First-principles data

A (100)-oriented surface of tantalum phosphide (TaP) [I41md] (8.3 Å film) was studied in PBEsol, where its work function equals 4.82 eV.

Measurements on CuInSe2 (I-42d) find a volume of 24.26 Å³/atom (diffraction). Within PET-OMat-S (machine-learned potential), chalcopyrite copper indium diselenide [I-42d] is found to have a volume of 25.4 Å³/atom.

Substitutional iodine on the selenium site (I_Se) (site 2 of 4) in KAsSe2 [Cc] (1 in 16) was studied in PBEsol+D3(BJ), where its net spin moment of the cell equals 1 μB and its largest spin moment on one atom equals 0.164 μB.

the Ga2BAs2Sb (100) surface [Imm2] (9.7 Å film) was studied in BLYP, where its electron affinity equals 3.95 eV.

the TiRh6Al5 (010) surface [Cmmm] (12.6 Å film) was studied in HSE06, where its calculated band gap equals 0.00 eV.

Within SevenNet-0 (machine-learned potential), a (100)-oriented surface of silver aluminum telluride (AgAlTe2) [Pmn21] (8.8 Å film) is found to have a surface energy of 0.11 J/m2.

Within HSE06, neutral antisite gold on the calcium sublattice (Au_Ca) in Ca2Pd3AuGa4 [P-4m2] (30-atom cell) is found to have a density of states within about 0.4 eV of the Fermi level of 0.390 states/eV per atom.

A (001)-cut slab of MgAs2 (about 8 Å thick, with P for the outermost As) was studied in HSE06, where its electron affinity equals 3.35 eV.

A neutral Hf-on-Co antisite in HfCoIn5 [P4/mmm] (28-atom cell) was studied in N12, where its density of states within about 0.4 eV of the Fermi level equals 0.564 states/eV per atom.

Within BLYP, a neutral H interstitial in Ag2PO4 [I4/mmm] (28-atom cell) is found to have a density of states within about 0.4 eV of the Fermi level of 0.357 states/eV per atom.

A (100)-oriented surface of rubidium tetrachlorochromate(II) (Rb2CrCl4) [I4/mmm] (9.9 Å film) was studied in TM (remark: doubtful: it includes the strain energy of another functional's geometry), where its surface energy equals 0.25 J/m2.

Within HSE06, Ag2Cu3In [P3m1] is found to have a density of states within about 0.4 eV of the Fermi level of 0.265 states/eV per atom.